Simulation summary

At the r2SCAN+rVV10 level, orthorhombic Ge₄AsTe₅ (space group #44) shows a calculated band gap of 0.00 eV.
According to HSE06 hybrid DFT, orthorhombic potassium hexafluorohafnate (K₂HfF₆) (space group #63) has a calculated band gap of 9.16 eV.
According to r2SCANh, Sr2ZnWO6 (space group P21/c) has a calculated band gap of 4.34 eV.
According to HSE06 hybrid DFT, orthorhombic rubidium germanium bromide (RbGeBr₃) (space group #33) has a calculated band gap of 2.52 eV. Experiment gives RbGeBr3 (perovskite) a band gap of 2.74 eV.
According to DFT (PBE), rhombohedral K₃SiF₇ (space group #148) has a calculated band gap of 5.66 eV.
At the r2SCAN meta-GGA level, cubic Ta₂MoRe (space group #225) shows a calculated band gap of 0.00 eV.
According to HSE06 hybrid DFT, TlOCl (space group Pmmn) has a calculated band gap of 1.89 eV.
According to r2SCAN meta-GGA, orthorhombic CsLaCdTe₃ (space group #63) has a calculated band gap of 2.16 eV.
According to HSE06 hybrid DFT, hexagonal Ca₂Be₃SiAs₂ (space group #194) has a calculated band gap of 0.17 eV.
According to r2SCAN meta-GGA, rhombohedral YSbOI (space group #160) has a calculated band gap of 1.02 eV.
At the HSE06 hybrid DFT level, orthorhombic ZrIBr (space group #51) shows a calculated band gap of 0.95 eV.
At the r2SCAN meta-GGA level, B20 iron germanide shows a calculated band gap of 0.00 eV. In experiments on FeGe (P213), the band gap is 0 eV (a metal, no gap).